## B2 LuPd
r2SCAN meta-GGA results
magnetic moment: 0.0 Bohr magnetons per atom

## triclinic F6 O2 Pb5 (P1, #1)
DFT (PBE) results
magnetic moment: 0.0 Bohr magnetons per atom

## KCaBO3 (C2/c)
r2SCAN meta-GGA results
magnetic moment: 0.0 Bohr magnetons per atom

## orthorhombic Br2 Cu1 K4 O2 (Ibam, #72)
r2SCAN+rVV10 results
magnetic moment: 0.0 Bohr magnetons per atom

## monoclinic vanadium oxyhydroxide (Pc, #7)
r2SCAN+U+rVV10 results
magnetic moment: 0.0 Bohr magnetons per atom

## tetragonal Ca1 F5 La1 (P4/mmm, #123)
r2SCAN meta-GGA results
magnetic moment: 0.0 Bohr magnetons per atom

## monoclinic Ac1 O4 Ta1 (C2/c, #15)
r2SCAN meta-GGA results
magnetic moment: 0.0 Bohr magnetons per atom

## orthorhombic Cl1 Cr2 I1 S2 (Pmm2, #25)
r2SCAN+rVV10 results
remark: the magnetic order is undecided
magnetic moment: 1.0 Bohr magnetons per atom

## hexagonal Gd1 Mg1 Pt1 (P-62m, #189)
r2SCAN meta-GGA results
magnetic moment: 2.5 Bohr magnetons per atom
expt.: net moment = 2.41 μB/atom

## tetragonal Al1 K1 S2 (I-42d, #122)
r2SCAN+rVV10 results
magnetic moment: 0.0 Bohr magnetons per atom

## FeHPO4 (P21)
r2SCAN+U results
magnetic moment: 0.0 Bohr magnetons per atom

## hexagonal Ca1 Li3 Mg2 N3 (P63/mmc, #194)
r2SCAN meta-GGA results
magnetic moment: 0.0 Bohr magnetons per atom

## triclinic Cr1 Li1 Mo2 O8 (P1, #1)
r2SCAN+U results
magnetic moment: 0.0 Bohr magnetons per atom

## rhombohedral B1 Be2 Br1 O3 (R-3c, #167)
r2SCAN meta-GGA results
magnetic moment: 0.0 Bohr magnetons per atom

## monoclinic potassium dititanate (C2/c, #15)
r2SCAN+U results
magnetic moment: 0.0 Bohr magnetons per atom

## hexagonal La1 Pb2 Rh3 (P6/mmm, #191)
r2SCAN meta-GGA results
magnetic moment: 0.0 Bohr magnetons per atom

## trigonal lithium hexafluorosilicate (P-31m, #162)
r2SCAN meta-GGA results
magnetic moment: 0.0 Bohr magnetons per atom

## BaMg2(PO4)2 (P-3)
r2SCAN meta-GGA results
magnetic moment: 0.0 Bohr magnetons per atom

## tetragonal La1 Li2 N4 Re1 (I-42m, #121)
DFT (PBE) results
magnetic moment: 0.0 Bohr magnetons per atom

## orthorhombic Cl4 Mg1 Na2 (Pbam, #55)
r2SCAN+rVV10 results
magnetic moment: 0.0 Bohr magnetons per atom

## orthorhombic B4 Na2 Pt1 Rh3 (C222, #21)
r2SCAN meta-GGA results
magnetic moment: 0.0 Bohr magnetons per atom

## TlCd2Se3 (P1)
r2SCAN+rVV10 results
magnetic moment: 0.0 Bohr magnetons per atom

## monoclinic Al1 Cl6 Cs3 (C2/m, #12)
r2SCAN+rVV10 results
magnetic moment: 0.0 Bohr magnetons per atom

## rhombohedral Cr1 Lu1 O7 V1 (R3, #146)
r2SCAN+U results
magnetic moment: 0.0 Bohr magnetons per atom

## Ni2In-type MnCoSi (P63/mmc)
r2SCAN meta-GGA results
magnetic moment: 0.0 Bohr magnetons per atom

## trigonal Ba2 N2 Zr1 (P-3m1, #164)
vdW-DF-cx results
magnetic moment: 0.0 Bohr magnetons per atom

## tetragonal Ce1 Mn2 Si2 (I4/mmm, #139)
DFT (PBE) results
magnetic moment: 0.0 Bohr magnetons per atom

## cubic Al1 Nb1 Ti2 (Fm-3m, #225)
r2SCAN meta-GGA results
magnetic moment: 0.0 Bohr magnetons per atom

## corundum-type titanium(III) oxide
DFT (PBE) results
magnetic moment: 0.0 Bohr magnetons per atom

## tetragonal Rb1 Se4 Y4 (I4/mmm, #139)
r2SCAN meta-GGA results
magnetic moment: 0.1 Bohr magnetons per atom

## rhombohedral B3 S6 Sb1 (R3, #146)
r2SCAN meta-GGA results
magnetic moment: 0.0 Bohr magnetons per atom

## orthorhombic Cs1 Sc1 Se3 Zn1 (Cmcm, #63)
r2SCAN+rVV10 results
magnetic moment: 0.0 Bohr magnetons per atom